Calculated properties

Task: estimate the GGA-PBEsol result for MnTe (P63/mmc) (-0.5% biaxial strain in the (0001) plane).
Answer: net magnetic moment μ 0.00 Bohr magnetons per atom

Task: estimate the GGA-PBE result for LiMg6CrO8 (P4/mmm) (remark: doubtful: the gap is so narrow that the bands may be inverted).
Answer: directional harmonic mean hole mass ⟨1/m_h*⟩⁻¹ 3.898 m0

Task: estimate the GGA-PBE result for alpha-quartz GeO2 (P3221).
Answer: static k value 6.4
When GeO2 (P42/mnm) is measured, the static permittivity is 14.5 (single crystal, in the basal plane, infrared reflectance).

Task: estimate the PET-MAD-S 1.6 (machine-learned potential) result for sodium metaniobate (R3m).
Answer: lowest Γ-point phonon frequency excluding acoustic modes (imaginary reported as negative) 94.31 cm⁻¹

Q: What does GGA-PBEsol give for the indium gallium aluminum nitride In₆GaAlN₈ (P3m1)?
A: The directional harmonic mean hole mass ⟨1/m_h*⟩⁻¹ is 0.140 m0.

Q: What does GGA-PBE give for SrPbTi2O6 (Pmm2) (+3.6% uniaxial strain along [010], other dimensions held)?
A: The theoretical bandgap energy is 2.25 eV.
In experiments on Pb0.5Sr0.5TiO3 (alloy), the optical gap is 3.55 eV (film).

Task: estimate the PET-OMat-S (machine-learned potential) result for a 2D form of cadmium difluoride (uniaxial strain ε_xx = +3.2%, x ∥ shortest lattice vector).
Answer: strain energy E_s 4.090 meV per atom and 2D uniaxial stress σ (positive in tension) 1.117 N/m

Task: estimate the EAM (force field) result for intermetallic AgCuAl (C2/m) (remark: doubtful: it relaxed to a cell whose proportions differ from the given one's by over 8%).
Answer: bulk elastic modulus 125 GPa

Q: What does GW (G0W0@PBE) give for w-boron nitride ((101̄0) biaxial strain, ε = +1.6%)?
A: The theoretical bandgap energy is 6.72 eV.
Experiment gives unstrained BN (phase not stated) a band gap of 6.4 eV (300 K, indirect).

Q: What does GGA-PBEsol give for intermetallic TaWCo₆ (P4/mmm) (+1.6% equibiaxial strain in (001), other strain components zero)?
A: The electronic density of states near the Fermi level (within about 0.2 eV) is 0.998 states/eV per atom, the strain energy E_s is 11.23 meV per atom and the direction-averaged in-plane stress σ_ip (positive for tension) is 9.688 GPa.

Q: What does GGA-PBEsol give for the strontium calcium titanium oxide SrCaTi₂O₆ (I4̄2m) ((001) biaxial strain, ε = -3%)?
A: The V/N is 11.0 Å³/atom.

Q: What does rSCAN give for the lead bismuth vanadium oxide Pb₂BiVO₆ (P4/mmm) (remark: not the ground state)?
A: The theoretical bandgap energy is 0.00 eV.

Q: What does GGA-PBE give for a 2D form of BrGe₂P (biaxial in-plane strain ε = +1.2%)?
A: The strain energy E_s is 1.454 meV per atom and the mean in-plane stress (σ_xx + σ_yy)/2 (negative in compression) is 0.877 N/m.

Task: estimate the CHGNet 0.3.0 (machine-learned potential) result for cubic cobaltosic oxide (+4.5% equibiaxial strain in (001), other strain components zero).
Answer: lowest Γ-point phonon frequency excluding acoustic modes (imaginary reported as negative) 75.34 cm⁻¹

Task: estimate the r²SCAN result for C₂SiTa (P3m1).
Answer: electronic density of states near the Fermi level (within about 0.2 eV) 0.188 states/eV per atom

Q: What does SevenNet-0 (machine-learned potential) give for AsIn₆P₅ (C222) ((001) biaxial strain, ε = -2.4%)?
A: The V/N is 26.1 Å³/atom.

Task: estimate the PET-OMat-S (machine-learned potential) result for AgNi2Al3 (P2/m).
Answer: bulk elastic modulus 128 GPa

Q: What does PET-MAD-S 1.6 (machine-learned potential) give for Al₄BN₆Y (P3m1)?
A: The lowest Γ-point phonon frequency excluding acoustic modes (imaginary reported as negative) is -68.88 cm⁻¹.

Q: What does GGA-PBE give for NiCdZn2O4 (Cm)?
A: The net magnetic moment μ is 0.25 Bohr magnetons per atom.

Task: estimate the PET-OMat-S (machine-learned potential) result for gadolinium sesquioxide (P4̄m2).
Answer: arithmetic mean of the Voigt and Reuss shear moduli 42.98 GPa, modulus of elasticity (Hill average) 113.2 GPa, elastic stiffness c11 171.6 GPa, elastic stiffness c12 92.04 GPa, elastic stiffness c13 54.11 GPa and elastic stiffness c33 184.5 GPa
In experiments on Gd2O3 (C2/m), the Young's modulus is 157 GPa (powder, sonic resonance). In experiments on Gd2O3 (monoclinic, C2/m), the shear modulus is 58 GPa (polycrystal, 293 K, zero porosity, read from graph).

Q: What does PBE+D3(BJ) give for WSTe (P-3m1) (-2.25% biaxial strain in the (0001) plane, other dimensions held)?
A: The strain energy E_s is 15.99 meV per atom and the direction-averaged in-plane stress σ_ip (positive for tension) is -5.700 GPa.

Q: What does MACE-MPA-0 (machine-learned potential) give for CNNbTa (Pmm2)?
A: The bulk elastic modulus is 324 GPa.

Q: What does GGA-PBEsol give for the yttrium gallium nitride Y₅Ga₂N₇ (R3m)?
A: The theoretical minimum direct band gap is 1.192 eV.

Task: estimate the GGA-PBEsol result for disilicon dinitride oxide (Cmc2₁) (uniaxially strained by +2% along [001], zero transverse strain).
Answer: directional harmonic mean hole mass ⟨1/m_h*⟩⁻¹ 2.185 m0, strain energy E_s 4.417 meV per atom and uniaxial stress (tension positive) 6.170 GPa